DFT results

r²SCAN+rVV10 run on rhombohedral barium metatitanate (space group R3m) finished: mean atomic volume = 13 A^3/atom; vs experiment: volume 12.85 Å³/atom (diffraction)
r²SCAN+D4 run on Y2N (space group R-3m) finished: net magnetization = 0.0 μB/atom
RPA, on RPBE's structures run on Ca3Ag3SiP2 (space group P-62m), (10-11) facet finished: adsorption energy of CO in the random phase approximation = -0.93 eV
HSEsol run on Sr7MgHg8S16 (space group P-1) finished: calculated E_gap = 3.1 eV
DFT-r2SCAN run on Tb4HgS2 (space group R-3m) finished: volumetric mass density = 8.48 g/cc, formation energy with respect to competing phases = 97 meV atom⁻¹, total density of states (TDOS) at E_F = 0.47 per eV per atom
DFT-PBEsol run on YZrN2 (space group R-3m), dilute-limit Bi incorporation finished: enthalpy of dissolution per Bi atom = 3.48 eV, E_sol(Bi) at the solubility limit = 3.48 eV, V(cell with one Bi solute) − V(pristine cell) = 4.4 Å³
r²SCAN+rVV10 run on ScV3O9 (space group P2_1/m) finished: mean atomic volume = 10 A^3/atom
DFT-r2SCAN run on SrSc4Pt5 (space group P4/mmm) finished: ΔE_f = -1.2 eV per atom
DFT-r2SCAN run on KLa12Ag3Ge4S28 (space group P3), (10-11) facet (remark: may be polar) finished: surface energy per unit area = 0.7 J m⁻²
DFT-r2SCAN run on B2 TiBe finished: net magnetization = 0.0 μB/atom
r²SCAN+rVV10 run on In4Sb3As (space group I-42m) finished: ΔE_f = -0.2 eV per atom
r²SCAN+rVV10 run on WC-type molybdenum monophosphide, (20-21) facet finished: surface energy per unit area = 2.6 J m⁻²
DD-RSH-CAM run on germanium ditelluride (space group I-42d) finished: calculated DD-RSH-CAM band gap = 0.85 eV; vs experiment: GeTe2 (phase not stated): optical gap 0.81 eV (film, annealed at 160 °C, partly crystallised, Tauc plot)
DFT-HSE06 run on NaC6H3O5N2·H2O (space group C2) finished: calculated smallest valence-to-conduction band separation at the same k-point = 2.73 eV
DFT-r2SCAN run on ScZr3B (space group Pm-3m) finished: net magnetization = 0.0 μB/atom
DFT-r2SCAN run on Ca2GaAlO5 (space group Ima2) finished: net magnetization = 0.0 μB/atom
DFT-r2SCAN run on PtSbTe (space group P2_13) finished: ΔE_f = -0.4 eV per atom
DFT-r2SCAN run on Li3PdAu4 (space group P4/mmm) finished: volumetric mass density = 12.49 g/cc, formation energy with respect to competing phases = 39 meV atom⁻¹, cohesion energy = 3.25 eV per atom, total density of states (TDOS) at E_F = 0.32 per eV per atom
r²SCANh run on Cs2CdTe2 (space group Ibam) finished: ΔE_f = -1.1 eV per atom
DFT-r2SCAN run on Zr3SbN (space group Cmcm), (1 5 0) facet finished: work function Φ = 3.5 eV
DFT-r2SCAN run on Zr26NbP27 (space group Fm-3m) finished: ΔE_f = -1.5 eV per atom
DFT-HSE06 run on Dy3CuSnSe7 (space group P6_3) (remark: 4f levels left out) finished: calculated E_gap = 1.9 eV
PBE0 run on FeIn8(PF6)7F6 (space group P1) finished: calculated E_gap = 4.3 eV
vdW-DF3-opt2 run on Ti2CCl2 MXene finished: net magnetization = 0.0 μB/atom